Computed values

Q: What does r2SCAN give for RbTaS5 (100) (P2_1/c)?
A: The surface energy is 0.10 J/m².

Task: estimate the Boltzmann equation in the hybrid HSE06 result for NiSc7Br12 (R-3) (temperature: 300) (remark: without scattering by spins, k-mesh untested).
Answer: mean lattice thermal conductivity at 300 K by the Boltzmann equation in HSE06 0.856 W/(m K), lattice thermal conductivity in its worst direction at 300 K by the Boltzmann equation in HSE06 0.78 W/(m K) and ratio of the best direction's lattice thermal conductivity to the worst's at 300 K by the Boltzmann equation in HSE06 1.28

Task: estimate the HSE06 result for CuAlTeS (I2_12_12_1).
Answer: theoretical band gap 1.85 eV

Q: What does r2SCAN give for Hf4N3 (R-3m)?
A: The logarithmic mean energy of the phonons that couple is 25.6 meV, the London penetration depth without defects in r2SCAN is 58 nm, the coherence length without defects in r2SCAN is 178 nm, the spread of the superconducting gap over the Fermi surface in r2SCAN is 67 % and the product of λ and the phonons' mean square energy in r2SCAN is 792 meV².

Task: estimate the HSE06 result for NbVO5 (Pnma).
Answer: theoretical band gap 3.27 eV

Q: What does r2SCAN+rVV10, for one domain at 0 K give for Ca3CdTe4 (P-43m)?
A: The size of the longitudinal piezoelectric coefficient d along c is 0.0 pC/N.

Q: What does HSE06+D3 give for Ag2CdSiTe4 (I-4)?
A: The formation energy is -0.18 eV per atom.

Task: estimate the r2SCAN result for TiCrC2 (10-11) (P6_3/mmc).
Answer: surface energy 2.42 J/m²

Task: estimate the r2SCAN result for Ba2CaCu2HgO6 (P4/mmm).
Answer: volume 16.0 Å³ per atom

Q: What does r2SCAN give for Heusler LiNi2Ge?
A: The formation energy is -0.32 eV per atom.

Task: estimate the r2SCAN with the gap of HSE06, with independent particles result for BaMn2As2 (I4/mmm).
Answer: film's extinction coefficient k at 365 nm 1.89 and film's refractive index n at 365 nm 3.20

Q: What does Boltzmann equation in r2SCAN, with Al's mass set to 63.5 give for chalcopyrite CuAlS2 (I-42d) (temperature: 300, mass of: Al, mass: 63.5)?
A: The mean lattice thermal conductivity at 300 K by the Boltzmann equation in r2SCAN, with one element's mass changed is 9.26 W/(m K), the lattice thermal conductivity in its best direction at 300 K by the Boltzmann equation in r2SCAN, with one element's mass changed is 9.49 W/(m K), the lattice thermal conductivity in its worst direction at 300 K by the Boltzmann equation in r2SCAN, with one element's mass changed is 9.14 W/(m K), the ratio of the best direction's lattice thermal conductivity to the worst's at 300 K by the Boltzmann equation in r2SCAN, with one element's mass changed is 1.04, the mean lattice thermal conductivity with one isotope of each element at 300 K by the Boltzmann equation in r2SCAN, with one element's mass changed is 9.30 W/(m K) and the mean width of the phonons, as a share of their frequency, at 300 K by the Boltzmann equation in r2SCAN, with one element's mass changed is 3.04 %.

Q: What does G0W0 with spin-orbit coupling give for Sr2La2MgTi3O12 (P1)?
A: The theoretical band gap is 4.05 eV.

Q: What does r2SCAN give for Cr2B3 (131) (Cmcm)?
A: The surface energy is 2.35 J/m².

Q: What does PBEsol give for Li3CaGa2 (Cmcm)?
A: The density is 2.90 g/cm³, the energy above competing phases is 20 meV/atom and the states at Fermi level is 0.45 per eV per atom.

Q: What does r2SCAN give for TiRuSi (Cm) (no spin)?
A: The volume is 14.1 Å³ per atom.
In the lab, TiRuSi (Ima2) shows a volume of 14.16 Å³/atom (diffraction).

Task: estimate the r2SCAN result for Ba3Sc2O7 (I4/mmm).
Answer: formation energy -3.02 eV per atom

Q: What does HSE06 give for K3GaO3 (C2/m)?
A: The theoretical least direct gap is 4.26 eV, the theoretical band gap with spin-orbit coupling is 4.26 eV, the density is 3.09 g/cm³ and the energy above competing phases is -33 meV/atom.

Q: What does HSEsol give for Au2Ga2Te3Se (C2)?
A: The formation energy is -0.31 eV per atom.

Task: estimate the r2SCANh result for Magnéli phase V5O9 (P-1).
Answer: magnetic moment 0.50 μB per atom

Q: What does r2SCAN give for Hf5Sb4 (P6_3/mcm)?
A: The shear modulus is 46 GPa and the Young's modulus is 122 GPa.

Task: estimate the r2SCAN+U result for NaVO2 (R-3m).
Answer: density 4.21 g/cm³ and energy above competing phases -51 meV/atom

Task: estimate the r2SCAN+rVV10 result for the (100) surface of Sc2AgSi2 (P4/mbm).
Answer: surface energy 1.74 J/m²

Task: estimate the HSE06 result for HgBeTe2 (I-42d) (temperature: 300).
Answer: lattice thermal conductivity in its best direction at 300 K by the Boltzmann equation in HSE06 2.39 W/(m K), mean lattice thermal conductivity with one isotope of each element at 300 K by the Boltzmann equation in HSE06 2.33 W/(m K), share of the heat-carrying phonons' scattering that is by four-phonon collisions at 300 K by the Boltzmann equation in HSE06 20.0 %, free path beyond which half of the heat is carried at 300 K by the Boltzmann equation in HSE06 164.3 nm, lattice thermal conductivity along a at 300 K by the Boltzmann equation in HSE06 2.39 W/(m K) and lattice thermal conductivity along b at 300 K by the Boltzmann equation in HSE06 2.39 W/(m K)